Measurements on Ag2SrSiS4 (I-42m) find a density of 4.379 g/cm³ (tetragonal, X-ray density). With DFT-HSE06, we obtain for Ag2SrSiS4 in I-42m a calculated minimum vertical gap between the valence and conduction bands of 2.45 eV, a D_calc of 4.30 g/cm³ and a decomposition energy ΔE_d (compound minus competing phases) of -25 meV atom⁻¹.
Calculations on the Lu-Au-Al compound LuAuAl in P-6m2 with DFT-r2SCAN yield a D_calc of 11.04 g/cm³, a decomposition energy ΔE_d (compound minus competing phases) of 45 meV atom⁻¹, a cohesive energy of 4.58 eV atom⁻¹ and a DOS at the Fermi level of 0.32 per eV per atom.
With DFT-r2SCAN, we obtain for the Sc-W-Rh compound ScW2Rh in P4mm a net spin moment of 0.00 μ_B/atom.
With DFT-PBEsol, we obtain for ZrTa6B4C5 in R-3m a V/N of 10.4 Å³/atom.
Experiment gives ZnF2 (P42/mnm) a formation enthalpy of -764 kJ/mol (298 K). With rev-vdW-DF2, we obtain for zinc difluoride in P42/nmc a formation energy of -2.34 eV atom⁻¹.
Calculations on yttrium magnesium nitride (Y2Mg3N4) in P3m1 with DFT-r2SCAN yield a net spin moment of 0.00 μ_B/atom.
As measured, Cr5Si3 (I4/mcm) has a density of 5.73 g/cm³ (X-ray). With DFT-r2SCAN, we obtain for W5Si3-type Cr5Si3 (non-spin-polarized) a D_calc of 6.21 g/cm³, a cohesive energy of 4.06 eV atom⁻¹ and a DOS at the Fermi level of 0.825 per eV per atom.
Calculations on lithium titanium vanadium oxide (Li3Ti2V2O8) in C2/m with DFT-r2SCAN yield a largest atomic magnetic moment of 1.66 μ_B, a saturation magnetic polarisation J_s of 0.00 T and an E(lowest non-FM order) − E(FM) of -43 meV per magnetic atom.
Calculations on Tl2Hg3Se3S in Cc with HSE06+D3 yield a formation energy of -0.32 eV atom⁻¹.
With DFT-r2SCAN, we obtain for lanthanum iridium oxide (La2IrO6) in P21/c a net spin moment of 0.00 μ_B/atom.
In experiments on MnCoGe (P63/mmc), the net moment is 0.927 μB/atom. Calculations on hexagonal MnCoGe with DFT-PBE yield a net spin moment of 0.00 μ_B/atom.
With DFT-r2SCAN, we obtain for magnesium beryllium arsenide (MgBe2As2) in P-3m1 a V/N of 15.9 Å³/atom.
Calculations on the Gd-Pd-Sn compound GdPdSn in P-62m with DFT-PBE yield a largest atomic magnetic moment of 6.97 μ_B, a saturation magnetic polarisation J_s of 0.00 T, a spin polarization ratio at the Fermi energy (absolute value) of 0.0 % and an E(lowest non-FM order) − E(FM) of -3 meV per magnetic atom.
With DFT-r2SCAN, we obtain for the Sm-Tl compound Sm3Tl5 in Cmmm a D_calc of 11.00 g/cm³ and a DOS at the Fermi level of 0.547 per eV per atom.
With r²SCAN+rVV10, we obtain for U3TiSb5 in P63/mcm a D_calc of 10.04 g/cm³, a decomposition energy ΔE_d (compound minus competing phases) of -64 meV atom⁻¹, a cohesive energy of 4.78 eV atom⁻¹ and a DOS at the Fermi level of 0.66 per eV per atom.
Calculations on Sr2SbTeI5 in C2/m with r²SCAN+rVV10 yield a net spin moment of 0.00 μ_B/atom.
With DFT-PBEsol, we obtain for mercury gallium sulfide (Hg3Ga6S11) in P1 a calculated band gap E_g of 1.45 eV.
With DFT-r2SCAN, we obtain for Bi4AuTe5S3 in R3m (remark: the magnetic order is undecided) a largest atomic magnetic moment of 0.24 μ_B, a saturation magnetic polarisation J_s of 0.03 T, a spin polarization ratio at the Fermi energy (absolute value) of 70 % and an E(lowest non-FM order) − E(FM) of 0.0 meV per magnetic atom.
Calculations on the La-Pa-Zn compound LaPa2Zn9 in R-3m with DFT-r2SCAN (remark: the magnetic order is undecided) yield a largest atomic magnetic moment of 0.62 μ_B, a saturation magnetic polarisation J_s of 0.08 T, a spin polarization ratio at the Fermi energy (absolute value) of 20 % and an E(lowest non-FM order) − E(FM) of 0.0 meV per magnetic atom.
Calculations on Ag2Te4IBr in C2 with r²SCAN+rVV10 yield a D_calc of 5.85 g/cm³, a decomposition energy ΔE_d (compound minus competing phases) of 44 meV atom⁻¹ and a cohesive energy of 2.56 eV atom⁻¹.
Calculations on sodium scandium selenide (NaScSe2) in R-3m with DFT-r2SCAN yield a V/N of 23.0 Å³/atom.
With DFT-r2SCAN, we obtain for K4CuNiS4 in I222 a calculated minimum vertical gap between the valence and conduction bands of 0.43 eV.
With DFT-r2SCAN, we obtain for Zr3Pt in I-42m a B_0 of 128 GPa.
With r²SCAN+rVV10, we obtain for Mo3N4Te7I4 in P1 a formation energy of -0.16 eV atom⁻¹.